In4PAs2Sb (Pm) | PBE (remark: doubtful) | θ_D from the mean sound velocity 227.7 K
In3Al3P5As (Pmm2) | GFN1-xTB (tight binding) | θ_D from the mean sound velocity 306.6 K
monoclinic AlGaIn2Sb4 (Pm, No. 6) | PET-OMAD-S (machine-learned potential) | θ_D from the mean sound velocity 208.7 K
orthorhombic In3NPAs (Imm2, No. 44) | PBEsol+D3(BJ) | θ_D from the mean sound velocity 269.8 K
ferrite (iron) | r²SCAN | θ_D from the mean sound velocity 432.0 K; vs lab value: Debye temperature = 470 K (α (bcc), ferromagnetic)
tetragonal Zr2CN (P4/mmm, No. 123) | PBE | θ_D from the mean sound velocity 709.8 K
cubic Ni (nickel) (Fm-3m, No. 225) | revPBE | θ_D from the mean sound velocity 473.3 K; vs lab value: Debye temperature = 440 K (calorimetric)
4H diamond (carbon) (P63/mmc, No. 194) | SCC-DFTB (tight binding) | θ_D from the mean sound velocity 2318 K; vs lab value: C (diamond, Fd-3m): Debye temperature = 1860 K
rhombohedral In2CN (R-3m, No. 166), on the lattice of Sc2CN | PBE | θ_D from the mean sound velocity 492.7 K
cubic ZnMg3O4 (Pm-3m, No. 221) | PET-OMat-S+D3(BJ) (machine-learned potential) | θ_D from the mean sound velocity 787.7 K
monoclinic Al4GaAs5 (Cm, No. 8) | GFN1-xTB (tight binding) | θ_D from the mean sound velocity 309.9 K
Al3PSb2 (Imm2), on the lattice of Ga3PSb2 | PBEsol | θ_D from the mean sound velocity 330.6 K
monoclinic MoW2Si6 (C2/m, No. 12) | PBEsol | θ_D from the mean sound velocity 654.4 K
monoclinic Al8GaInSb10 (Cm, No. 8) | PET-MAD-S 1.6 (machine-learned potential) | θ_D from the mean sound velocity 256.3 K
monoclinic AlIn4BPAs5 (Cm, No. 8) | PET-MAD-S 1.6 (machine-learned potential) | θ_D from the mean sound velocity 289.1 K
monoclinic Sn5Si7 (Cm, No. 8) | PET-MAD-S 1.6 (machine-learned potential) | θ_D from the mean sound velocity 323.2 K
hexagonal SiGe (P63/mmc, No. 194) | PET-OMat-S (machine-learned potential) | θ_D from the mean sound velocity 226.6 K
tetragonal GaRbF4 (I-4m2, No. 119) | PBE | θ_D from the mean sound velocity 170.8 K
MgAl3 (Cmmm) | PBEsol | θ_D from the mean sound velocity 476.2 K
rhombohedral Al3InZn2O8 (R-3m, No. 166) | PBEsol | θ_D from the mean sound velocity 635.3 K
hexagonal AlScLu2O6 (P-6m2, No. 187) | PBEsol | θ_D from the mean sound velocity 485.5 K
omega-zirconium (P6/mmm, No. 191) | PBEsol | θ_D from the mean sound velocity 306.2 K; vs lab value: Debye temperature = 306.1 K (polycrystal, from elastic constants, from ultrasonic speeds at about 7-11 GPa)
tetragonal WTaC2 (P4/mmm, No. 123) | PBE | θ_D from the mean sound velocity 552.6 K
tetragonal GeSiC2 (I-42d, No. 122) | PBE | θ_D from the mean sound velocity 878.9 K